According to LDA, Rb3O4F (space group I4/mmm) has a DOS within ~0.2 eV of E_F of 1.428 states/eV per atom.

According to r2SCAN, Ni4ZnO8 (space group R-3m) (remark: not the ground state) has a lattice parameter along the a axis of 5.647 angstrom and a lattice parameter c of 14.78 angstrom.

According to r2SCAN, an Y-on-Sc substitution (next to 1 As, 3 P and 2 S) in Sc6As2P3S (space group P-1) (1 out of 18) has a lattice parameter along the a axis of 3.797 angstrom, a b of 7.607 angstrom, a lattice parameter c of 8.503 angstrom, an average distance from the impurity site to the 6 nearest atoms of 2.753 angstrom and a volume change per atom of 1.171 %.

At the r2SCAN+D3(BJ) level, a Hg-on-Al substitution in AuAlS2 (space group Ibam) (1 out of 8) shows an energy of substitution of 3.44 eV.

According to HSE06, Ba2SrMnSO5 (space group I4mm) has a magnetic moment per atom of 0.10 μB/atom.

According to PBEsol, neutral interstitial Mg in Mg3Cd3S4Te2 (space group Cm) (36 atoms per supercell) (remark: doubtful) has a net spin magnetic moment per cell of 0.248 Bohr magnetons and a maximum spin magnetic moment on a single atom of 0.063 Bohr magnetons.

At the LDA level, a Pd-on-Ni substitution in SrNi2Ge (space group P63/mmc) (1 out of 16) shows a DOS within ~0.4 eV of E_F of 0.619 states/eV per atom.

Experimentally, RbAg3Se2 (C2/m) has a volume of 24.75 Å³/atom (diffraction). According to SG4, RbAg3Se2 (space group P-3m1) has a cell volume per atom of 30.3 Å3/atom.

At the PBEsol level, PrCoGe3(100) (space group I4mm) (film 6.4 angstroms in thickness) shows a vacuum work function of 4.11 eV.

According to N12, a neutral Ni vacancy in Fe7Pt3Ni2 (space group P2/m) (24-atom cell) has a DOS within ~0.4 eV of E_F of 1.084 states/eV per atom, a spin polarization near the Fermi level of -39.80 %, a net spin magnetic moment per cell of 40.84 Bohr magnetons and a maximum spin magnetic moment on a single atom of 2.652 Bohr magnetons.

At the MGGAC level, AgTlO2(11-20) (space group R-3m) (film 3.4 angstroms in thickness) shows a computed smallest direct gap of 1.070 eV.

At the r2SCAN level, an Ag-on-Cu substitution in stannite Cu2ZnSiTe4 (space group I-42m) (1 out of 8) shows a lattice parameter along the a axis of 6.005 angstrom, a lattice parameter c of 11.98 angstrom, an average distance from the impurity site to the 4 nearest atoms of 2.719 angstrom and a volume change per atom of 1.524 %.